With DFT (r2SCAN), we obtain for tetragonal YCu4In8 [I4/mmm, No. 139] a resistivity × MFP, worst axis of 16.2 ×10⁻¹⁶ Ω m².
With r²SCAN+rVV10, we obtain for monoclinic C8H8Br2O [P21, No. 4] a computed minimum direct energy gap of 3.85 eV.
Calculations on tetragonal Sr2CaRh4Sn3 [P-4m2, No. 115] with DFT (r2SCAN) yield a real part of the dielectric constant at a wavelength of 633 nm of -0.45 and an imaginary part of the relative permittivity at 633 nm of 16.
Calculations on Sm2Mo3O12 [C2/c] with DFT (r2SCAN) yield a m_e* at 9° from a of 1.7 m₀, a b-axis electron effective mass of 4.3 m₀ and an electron effective mass along a direction 9° from the reciprocal axis c* of 6.5 m₀.
With DFT (r2SCAN), we obtain for NbPt9Al2 [P4/mmm] a main component V_zz of the EFG tensor at Nb of 1.28 ×10²¹ V/m², a niobium electric field gradient (EFG) asymmetry parameter of 0.00, a magnitude of e²qQ/h at the Nb site of 9.94 MHz, a position of the highest-frequency peak in the niobium NQR spectrum of 1.66 MHz, a main component V_zz of the EFG tensor at Al of 0.11 ×10²¹ V/m² and an aluminum electric field gradient (EFG) asymmetry parameter of 0.00.
Calculations on orthorhombic Y3GaN [Cmcm, No. 63] with DFT (r2SCAN) yield a logarithmic volume derivative of the magnetic moment of -0.53 and a K of 85.9 GPa.
With r²SCAN+U shifted to the HSE06 gap, we obtain for cubic CoF2 (cobalt difluoride) [Fm-3m, No. 225] a long-wavelength index of refraction of 1.62, a high-frequency dielectric constant ε_∞ of 2.61, a n(589 nm) of 1.63, an Abbe number V_d of 61, an optical absorption edge at 1 μm⁻¹ (direct transitions only) of 5.85 eV and a computed absorption onset relative to the band gap of 0.19 eV. Experiment gives CoF2 (P42/mnm) a refractive index of 1.547 (at 589 nm, greatest principal value). Experiment gives CoF2 (rutile, P42/mnm) an electronic permittivity of 2.25 (single crystal, in the basal plane, 300 K, infrared reflectivity).
With r²SCAN+rVV10 shifted to the HSE06 gap, we obtain for monoclinic Ca4NBr5 [C2/m, No. 12] a refractive index along c* at a wavelength of 589 nm of 1.96, a refractive index along the a axis at 589 nm of 1.97 and a refractive index at 589 nm for light polarized along b of 1.97.